## dimagnesium silicate (space group P-3m1, trigonal), +1% biaxial strain in the (0001) plane
r²SCAN results
remark: without LO-TO splitting
highest phonon wavenumber at q = 0 (without LO–TO splitting): 983 cm^-1
experiment: unstrained Mg2SiO4 (Fd-3m): highest zone-centre phonon = 834 cm⁻¹ (Raman)

## CdSnGeO5 (space group C2/c)
HISS results
remark: without LO-TO splitting
highest phonon wavenumber at q = 0 (without LO–TO splitting): 892 cm^-1

## PbCd4TeSe4 (space group Cm)
SCAN results
remark: doubtful: it includes the strain energy of another functional's geometry
mixing energy relative to PbCd4Te5 and PbCd4Se5 in the Imm2 structure: 1.49 meV per atom

## Ba2LaAsO6 (space group C2/m, monoclinic)
PBEsol+D3 results
remark: doubtful
electron band mass: 0.49 m_e

## HfCrPt4 (space group Pmmm, orthorhombic)
WC results
remark: not the ground state
net spin moment: 0.3 μB/atom

## Li2LuBiTe4 (space group P2/m, monoclinic)
r²SCAN results
unit-cell edge length a: 7.520 Å
b-axis length: 4.338 Å
cell parameter along the c axis: 7.559 Å
density: 6.494 g cm⁻³
mean nearest-neighbour (NN) spacing: 3.049 Å
angle β between the conventional lattice vectors a and c: 109.6 °

## AgCu2Pt (space group P-6m2)
PBEsol results
remark: without LO-TO splitting
highest phonon wavenumber at q = 0 (without LO–TO splitting): 226 cm^-1

## Ti2VMo9 (space group Immm, orthorhombic)
HSE06 results
electronic density of states near the Fermi level (within about 0.4 eV): 0.560 states/eV per atom
maximum phonon frequency at Γ (simulation cell): 313.9 cm^-1
mixing energy relative to VMo3 and TiMo3 in the Fm-3m structure: -5.808 meV per atom

## LiMg2NS (space group P4/mmm)
PET-OMat-S (machine-learned potential) results
bulk modulus B: 97 GPa

## AlB2P3 (space group P3m1), +0.75% uniaxial strain along [0001]
PBEsol results
cell volume per atom: 14 Å3/atom

## antiperovskite La3AlC
LDA results
electronic density of states near the Fermi level (within about 0.2 eV): 0.810 states/eV per atom

## CdZnS2 (space group P3m1, trigonal)
PBEsol results
theoretical VBM–CBM gap: 1.3 eV

## CaMgS2 (space group P4/mmm, tetragonal)
HSE06 results
theoretical lowest direct band-gap energy E_dir: 3.367 eV
harmonic mean of the directional hole effective masses: 0.458 m_e

## K5H4F (space group R-3m, rhombohedral), +2.4% shear strain between [0001] and [11-20]
HSE06 results
theoretical VBM–CBM gap: 4.5 eV

## Mg2CoZn2Cd (space group C2/m)
HSE06 results
electronic density of states near the Fermi level (within about 0.2 eV): 0.269 states/eV per atom
spin polarization ratio near the Fermi energy: -17.70 %
maximum spin magnetic moment on a single atom: 1.972 μ_B

## La4Pd3O8 (space group I4/mmm, tetragonal), +0.8% biaxial strain in the (001) plane
r²SCAN results
electronic density of states near the Fermi level (within about 0.4 eV): 0.149 states/eV per atom
strain energy E_s: 2.388 meV per atom
average in-plane stress (tensile positive): 3.229 GPa

## Zr2Fe2Al (space group Immm, orthorhombic), +1.5% uniaxial strain along [100]
r²SCAN results
remark: without LO-TO splitting
highest phonon wavenumber at q = 0 (without LO–TO splitting): 329 cm^-1

## WSe3 (space group P21/c)
PET-MAD-S 1.6 (machine-learned potential) results
remark: doubtful; without LO-TO splitting
highest phonon wavenumber at q = 0 (without LO–TO splitting): 289 cm^-1

## BaSr2AlO (space group P4/mmm, tetragonal)
HSE06 results
electronic density of states near the Fermi level (within about 0.2 eV): 0.737 states/eV per atom
elastic modulus C11: 48.24 GPa
elastic modulus C12: 49.53 GPa
elastic modulus C13: 19.37 GPa
elastic modulus C33: 68.55 GPa
elastic modulus C44: 29.30 GPa

## Ta2AuAl (space group Cmm2)
rSCAN results
cell volume per atom: 17 Å3/atom

## MgHfN2 (space group I41/amd)
WC results
remark: without LO-TO splitting
highest phonon wavenumber at q = 0 (without LO–TO splitting): 570 cm^-1

## SrLaPSe (space group R3m, rhombohedral), +1.6% biaxial strain in the (0001) plane
r²SCAN results
lowest zone-centre optic mode frequency (negative when imaginary): 91.50 cm^-1
average high-frequency dielectric constant: 7.208
n_∞ (orientational average): 2.685

## Hf2CSe (space group R3m, rhombohedral)
HSE06 results
E_f: -1.3 eV per atom

## TiNi2Si2 (space group Fmmm, orthorhombic)
MS-B86bl results
cell volume per atom: 13 Å3/atom